Calculated properties

| Formula | Symmetry | System | Theory | Remark | top zone-centre optical mode [cm⁻¹] | observed |
|---|---|---|---|---|---|---|
| alpha-Mg2C3 | - | +2.25% shear strain between [001] and [010] | DFT (PBEsol) | without LO-TO splitting | 1745 | - |
| Nb3Mo3RuIr | Pmm2 | - | DFT (PBEsol) | without LO-TO splitting | 322 | - |
| Li4SrBi2 | R-3m | - | DFT (PBEsol) | without LO-TO splitting | 365 | - |
| Ni5Cu | P4/mmm | - | PET-OMat-S (machine-learned potential) | without LO-TO splitting | 289 | - |
| ZnAlBO4 | I-4 | +1.6% biaxial strain in the (001) plane | DFT (PBEsol) | without LO-TO splitting | 931 | - |
| CaPtAs2O8 | C2/m | -1% biaxial strain in the (001) plane | DFT (PBEsol) | without LO-TO splitting | 912 | - |
| WC-type ZrS | - | +1% biaxial strain in the (10-10) plane | DFT (LDA) | without LO-TO splitting | 335 | - |
| Na4Se3S | P3m1 | - | PBE0 | without LO-TO splitting | 370 | - |
| Ag2Zn2AlGaTe6 | P1 | at 1.5 GPa | PET-MAD-S 1.6 (machine-learned potential) | without LO-TO splitting | 325 | - |
| rhombohedral Al4C3 | R-3m | +2.25% shear strain between [1-100] and [0001] | DFT (r2SCAN) | without LO-TO splitting | 883 | Al4C3 (R-3m): highest zone-centre phonon = 864 cm⁻¹ (the highest of six Raman-active modes, at room temperature, by Raman spectroscopy, on a powder) |
| AlB2-type YSi2 | - | +1.2% uniaxial strain along [1-100] | SevenNet-0 (machine-learned potential) | without LO-TO splitting | 324 | - |
| PbTe | P6_3/mmc | - | DFT (r2SCAN) | without LO-TO splitting | 108 | PbTe (Fm-3m): highest zone-centre phonon = 31.7 cm⁻¹ (a transverse optical mode, at 300 K) |
| BaNi2Si | Pmmn | - | SOGGA | without LO-TO splitting | 402 | - |
| hexagonal PtSn | - | +1.6% biaxial strain in the (11-20) plane, other dimensions held | DFT (r2SCAN) | without LO-TO splitting | 168 | - |
| Cs2SrHgCl6 | Fm-3m | - | PET-MAD-S 1.6+D3(BJ) (machine-learned potential) | without LO-TO splitting | 287 | - |
| L12 ScRh3 | - | - | DFT (r2SCAN) | without LO-TO splitting | 239 | - |